DFT results

Calculations on OsRe8Ru (Amm2) with r2SCAN yield an enthalpy of formation of 0.0 eV atom⁻¹.
With r2SCAN, we obtain for AcGe (Cmcm) an enthalpy of formation of -0.8 eV atom⁻¹.
Calculations on BaCaN3Ta (Cc) with r2SCAN yield a density of 5.88 g/cm³, a formation energy ΔE_cp relative to the most competing phases of 33 meV/atom and an E_coh of 5.77 eV atom⁻¹.
Calculations on BaBiHgNa (F-43m) with r2SCAN+rVV10 yield a bulk modulus K of 28 GPa.
Calculations on CoCu11In4S16 (P-4m2) with r2SCAN+rVV10 yield a ρλ of 21.5 10⁻¹⁶ Ω m², a ρ × λ (best axis) of 20.9 10⁻¹⁶ Ω m², a resistivity scaling figure of merit ρ_0 × λ (worst axis) of 21.9 10⁻¹⁶ Ω m² and a current spin polarisation (positive for majority spin) of 33 %.
With r2SCAN+rVV10, we obtain for Zn2SiS4 (I-4) a G of 34 GPa and a Young modulus of 85 GPa.
With r2SCAN+rVV10, we obtain for Ca2LaY5Te8 (C2/m) a G of 30 GPa and a Young modulus of 77 GPa.
With r2SCAN+rVV10, we obtain for Ga2RbTe3Tl (C2/m) a G of 14 GPa and a Young modulus of 35 GPa.
Calculations on SnSO4 (P21/m) with r2SCAN+rVV10 yield a volume of 15 Å3/atom. Experimentally, SnSO4 (Pnma) has a volume of 13.87 Å³/atom (diffraction).
Calculations on Ho6O12W (R-3) with r2SCAN yield a density of 9.00 g/cm³ and a formation energy ΔE_cp relative to the most competing phases of -16 meV/atom.
With r2SCANh, we obtain for monoclinic Ba2BiO6Ta a calculated bandgap of 3.5 eV. Measurements on Ba2BiO6Ta (R-3) find a band gap of 3.2 eV (film, 40 nm, optical absorption).
Calculations on the (20-21) surface of Ti3Ru3SiP2 (P-62m) with r2SCAN+rVV10 yield a γ_surf of 2.4 J m⁻².
Calculations on SbSeTeTl (R3m) with r2SCAN yield a magnetization M of 0.0 Bohr magnetons per atom.
With r2SCAN+rVV10, we obtain for O6Te2Zr (P21/c) a G of 22 GPa and a Young modulus of 57 GPa.
Calculations on cubic Hf3N4 (carriers: electrons) with PBEsol, with HSE06's band energies yield a μ_e (best axis, full e–ph matrix elements) of 400 cm²/(V s), an electron mobility weighted by the density-of-states effective mass to the power 3/2 of 210 cm²/(V s), an electron momentum relaxation time of 96 fs, an absolute value of the Seebeck coefficient S at n = 10¹⁸ cm⁻³ (n-type, same model) of 380 μV/K, an acoustic-phonon resistivity share ρ_ac/ρ for electrons (nearest 5%) of 10 % and a DOS effective mass m*_d of electrons with HSE06 band energies of 0.65 m0.
Calculations on the (0001) surface of Hg2In4Pb3 (P-3m1) with r2SCAN yield a γ_surf of 0.4 J m⁻².